A Te self-interstitial in monoclinic Se6 Sn2 Te1 (space group C2/m, monoclinic) (in the growth that favours it most) was studied in r2SCAN+rVV10 with HSE06 band edges (remark: further charges may be stable), where its formation energy at the VBM for charge state +3 equals 0.21 eV and its formation energy at the VBM for charge state +2 equals 0.27 eV. monoclinic MoO2(100)/ZnAl2O4(111) was studied in r2SCAN+rVV10 (remark: this method failed a lab check: work of separation), where its work of separation per unit area equals 1.34 J/m2. Within r2SCAN + SOC, conduction-band electrons in rhombohedral Bi2 Se2 Te1 (space group R3m, rhombohedral) (remark: The undoped crystal's own electrons and holes change the coefficient by 10 μV/K or more up to 10¹⁸ per cm³ at 300 K, up to 10¹⁹ at 600 K and up to 10²⁰ at 900 K, and the second set's often at heavier doping and lower temperature too. Those values hang on the gap, and on giving electrons and holes the same relaxation time. r2SCAN usually makes a gap too narrow. HSE06 gives these bands a gap of 0.05 eV) is found to have a Seebeck coefficient S at T = 900 K and doping concentration 1e+18 cm⁻³ of -10 μV/K. Within r2SCAN with HSE06 band edges, Si substituting for vanadium in monoclinic LaVO4 (in the growth that favours it most) (remark: further charges may be stable) is found to have a ΔHf (EF = E_VBM + Eg/2) of 0.39 eV. Within r2SCAN + SOC, orthorhombic Ni1 Ru6 V5 (space group Immm, orthorhombic) is found to have a magnetocrystalline anisotropy coefficient of 0.17 MJ/m³ and a magnetocrystalline energy of 0.028 meV per magnetic atom. orthorhombic Cl5 Hg1 K2 Na1 (space group Cmc21, orthorhombic) was studied in r2SCAN+rVV10, where its electric field gradient Vzz at Hg equals -15.2 ×10²¹ V/m² and its EFG asymmetry parameter η at the Hg site equals 0.61. Within r2SCAN meta-GGA, monoclinic Ge2 O7 Sr1 Zr1 (space group C2, monoclinic) is found to have a square root of the per-axis mean-square displacement (MSD) of Sr at 298 K of 0.101 Å, a square root of the per-axis mean-square displacement (MSD) of Zr at 298 K of 0.065 Å, a square root of the per-axis mean-square displacement (MSD) of Ge at 298 K of 0.067 Å and a square root of the per-axis mean-square displacement (MSD) of O at 298 K of 0.095 Å. tetragonal Al1 Mn2 Zn1 (space group P4/mmm, tetragonal) was studied in r2SCAN + SOC, where its magnetocrystalline anisotropy coefficient equals -0.065 MJ/m³ and its magnetocrystalline energy equals -0.011 meV per magnetic atom. Within r2SCAN + SOC, MnCo2NiGa4 (space group R-3m) is found to have an orbital contribution to the Mn magnetic moment with spins oriented along the c axis of 0.019 μ_B and a mL(Mn) with spins along the a direction of 0.021 μ_B. hexagonal Sb3 Si3 Y10 (space group P-62m, hexagonal) was studied in r2SCAN meta-GGA, where its number of electrons outside the atoms per formula unit equals 0.46. Within r2SCAN + SOC, holes in MoS2 (space group P63/mmc) is found to have a Seebeck coefficient S at T = 900 K and doping concentration 1e+21 cm⁻³ of 108 μV/K. SO3 (space group P21/c) (at 300 K) was studied in r2SCAN+rVV10, where its four-phonon share of heat-carrying phonon scattering in per cent equals 18 and its coherences' conductivity κC as a percentage of total lattice thermal conductivity equals 5. S on Br's site in K2SeBr6 (space group P4/mnc) (site 4e at 0 0 0.24) was studied in DD-RSH-CAM, where its (-/+) level relative to the valence band maximum equals 1.39 eV and its (-/+) level's depth below the conduction band minimum equals 1.82 eV. Within r2SCAN+rVV10, monoclinic Au2 P2 Rb2 S6 (space group C2/m, monoclinic) is found to have a magnitude of e²qQ/h at the Au site of 692 MHz and a maximum gold nuclear quadrupole resonance (NQR) frequency of 346 MHz. triclinic Ir2 Ni5 V2 (space group P-1, triclinic) was studied in r2SCAN meta-GGA, where its electric field gradient Vzz at Ir equals -7.78 ×10²¹ V/m² and its EFG asymmetry parameter η at the Ir site equals 0.99. Within r2SCAN + SOC, tetragonal Au2 Mo1 Pd5 (space group I4/mmm, tetragonal) is found to have a magnetocrystalline anisotropy coefficient of 0.18 MJ/m³ and a magnetocrystalline energy of 0.14 meV per magnetic atom. monoclinic Au1 O6 Pt1 Sb1 (space group C2/c, monoclinic) was studied in r2SCAN meta-GGA, where its elastic tensor component C11 equals 239 GPa, its elastic tensor component C12 equals 112 GPa, its elastic tensor component C13 equals 95.3 GPa, its elastic tensor component C22 equals 307 GPa, its elastic tensor component C23 equals 99.9 GPa and its elastic tensor component C33 equals 185 GPa. monoclinic As1 Se2 (space group C2/m, monoclinic) was studied in HSE06 + SOC, where its thermoelectric power of the undoped crystal along its lowest-resistivity direction at 900 K equals 58 μV/K. An interstitial Cl atom in lanthanum-hafnium-oxygen glass (18.2 at.% La, 18.2 at.% Hf and 63.6 at.% O) (mean over sites) was studied in HSE06 hybrid DFT (remark: this method missed its lab check; a learned potential made the glass), where its vertical defect level above Ev, charge state 0 to -1 equals 2.50 eV and its E_CBM − ε_vert(0→-1) equals 2.80 eV. Ho on Mg's site in rutile MgF2 (space group P42/mnm) (in the growth that favours it most) was studied in r2SCAN with HSE06 band edges (remark: further charges may be stable), where its ΔHf (EF = E_VBM + Eg/2) equals -1.19 eV. Within r2SCAN meta-GGA, the Mössbauer hyperfine parameters of 197Au in tetragonal Au1 Rh1 Zn2 (space group P4/mmm, tetragonal) is found to have an Au quadrupole splitting of 3.00 mm/s, an electric field gradient Vzz at Au of 28.2 ×10²¹ V/m² and an EFG asymmetry parameter η at the Au site of 0.00. Within r2SCAN + SOC, L21 Ru2MnSn is found to have a Mn orbital moment for magnetization along [1 1 −1] of 0.033 μ_B and a Mn orbital moment for magnetization along [1 −1 0] of 0.033 μ_B. Electrons in Bi3AsTe6 (space group R3m) was studied in r2SCAN + SOC (remark: The undoped crystal's own electrons and holes change the coefficient by 10 μV/K or more up to 10¹⁹ per cm³ at 300 K, up to 10¹⁹ at 600 K and up to 10²⁰ at 900 K, and the second set's often at heavier doping and lower temperature too. Those values, of which some even have their sign reversed, hang on the gap, and on giving electrons and holes the same relaxation time. r2SCAN usually makes a gap too narrow. HSE06 gives these bands a gap of 0.07 eV), where its Seebeck coefficient S at T = 600 K and doping concentration 1e+18 cm⁻³ equals 1 μV/K and its Seebeck coefficient S at T = 600 K and doping concentration 1e+19 cm⁻³ equals -47 μV/K. Within r2SCAN meta-GGA, monoclinic Au1 Ca2 Cu1 (space group P21/m, monoclinic) is found to have an electric field gradient Vzz at Au of 15.1 ×10²¹ V/m² and an EFG asymmetry parameter η at the Au site of 0.71. hcp Dy (space group P63/mmc, hexagonal) was studied in r2SCANh, where its lattice parameter a equals 3.609 Å and its lattice parameter c equals 5.790 Å. When it is measured, a = 3.59, c = 5.651 Å (hcp). Within r2SCAN with HSE06 band edges, Al substituting for Ge in monoclinic Ge2 O6 Ti1 (space group C2/c, monoclinic) (in the growth that favours it most) is found to have a formation energy at the VBM for charge state +2 of 0.11 eV, a formation energy at the VBM for charge state 0 of 2.06 eV and a formation energy at the VBM for charge state -1 of 3.62 eV. Within r2SCAN+U+rVV10 shifted to the HSE06 gap, trigonal Cl7 Te1 Ti3 (space group P3m1, trigonal) is found to have a computed absorption onset relative to the band gap of 0.10 eV, an optical absorption edge at 10 μm⁻¹ (direct transitions only) of 2.46 eV, a 589 nm absorption coefficient due to k-conserving transitions of 0.00 per μm and a η_max of an ideal 0.5 μm thick solar cell (direct transitions only) of 14.4 %. Cl substituting for O in tetragonal Ba3 O5 Si1 (space group I4/mcm, tetragonal) (site 4c at 0 0 0, in the growth that favours it most) was studied in r2SCAN with HSE06 band edges (remark: further charges may be stable), where its formation energy at the VBM for charge state +1 equals -2.00 eV. Within r2SCAN with HSE06 band edges, Nb on Sn's site in rutile SnO2 (space group P42/mnm) (remark: further charges may be stable) is found to have a (0/+) level's depth below the conduction band minimum of 0.04 eV. Within r2SCAN meta-GGA, Y3PtSi3 (space group C2/m) is found to have an electric field gradient Vzz at Pt of 23.4 ×10²¹ V/m² and an EFG asymmetry parameter η at the Pt site of 0.33. Within SCAN, rock-salt LiH is found to have a longitudinal acoustic velocity (vL) of 10.8 km/s, a transverse acoustic velocity of 7.36 km/s and a Debye temperature of 1189 K. When LiH (Fm-3m) is measured, the longitudinal speed of sound is 10.15 km/s (polycrystal, 298 K, 7Li isotope, Voigt average of single-crystal constants, ultrasound), the transverse speed of sound is 6.75 km/s (polycrystal, 298 K, 7Li isotope, ultrasound) and the Debye temperature is 1083 K (300 K, from elastic constants, from ultrasonic elastic constants). K on Sc's site in KScO2 (space group R-3m) (in the growth that favours it most) was studied in r2SCAN with HSE06 band edges (remark: further charges may be stable), where its ΔHf (EF = E_VBM + Eg/2) equals 0.51 eV.